DFT-r2SCAN gives orthorhombic ordered Hf0.25Ti0.75Si2 (space group C222, No. 21) ((001) biaxial strain, ε = +2%) a density of states within about 0.4 eV of the Fermi level of 0.331 states/eV per atom.

DFT (LDA) predicts that Co4GeBi (space group P-6m2) has a net magnetic moment of 0.0 μB per atom.

DFT (LDA) gives Au2Cu (space group P63/mmc) a density of states within about 0.2 eV of the Fermi level of 0.290 states/eV per atom.

DFT-PBEsol predicts that orthorhombic WMoIrAg (space group Pmm2, No. 25) (in the unit cell of WMoIrCu) has a mean distance to the nearest neighbour of 2.685 Å and a mean distance from the Ag site to its 12 nearest neighbours of 2.714 Å.

PET-MAD-S 1.6 (machine-learned potential) predicts that monoclinic Y2Sc3N5 (space group C2/m, No. 12) ((001) biaxial strain, ε = +0.75%) has an energy relative to the unstrained cell of 1.730 meV/atom and a mean in-plane stress, positive in tension of 2.857 GPa.

DFT-PBEsol gives hexagonal BaScIr6Si4 (space group P6/mmm, No. 191) (at a pressure of 6 GPa) a calculated band gap of 0.0 eV.

DFT-PBEsol gives monoclinic MnCoW2O8 (space group P2, No. 3) (-2.25% uniaxial deformation along [001]) a net magnetic moment of 0.6 μB per atom.

DFT-PBEsol gives L10 PdZn (space group P4/mmm, No. 123) a volume of 14 Å³ per atom. When it is measured, the volume is 14.06 Å³/atom (diffraction).

rSCAN gives NbAl (space group P-6m2) a volume of 17 Å³ per atom.

DFT-PBEsol predicts that orthorhombic LaAlO3 (space group Imma, No. 74) has a calculated band gap of 3.7 eV. In experiments on LaAlO3 (perovskite), the band gap is 5.6 eV (d-state bandgap).

PBE0 predicts that wurtzite Si0.5Ge0.5 (space group P6_3mc, No. 186) ((11-20) biaxial strain, ε = -2.4%) (remark: doubtful: the step to a band edge, which was taken from another method's bands, may not hold here) has a calculated smallest direct gap of 1.447 eV.

DFT-PBEsol predicts that monoclinic SeSi3O8 (space group C2, No. 5) has a mean distance from the Se site to its 4 nearest neighbours of 1.849 Å.